DFT results

formula & space group & system & experimental value & functional & cell volume per atom [A^3/atom] \\
\hline
Nb$_{2}$O$_{5}$ & Pbam & - & Nb2O5 (C2/c): volume 11.91 Å³/atom (diffraction) & PBEsol & 17.3 \\
Pd$_{5}$InAs & P4/mmm & - & - & MACE-MPA-0 (machine-learned potential) & 16.7 \\
SnTe$_{2}$ & Fd-3m & +3% biaxial strain in the (001) plane & - & PBE+D3(BJ) & 32.4 \\
Ga$_{5}$AlP$_{6}$ & P3m1 & -0.5% biaxial strain in the (0001) plane & - & PBE & 20.7 \\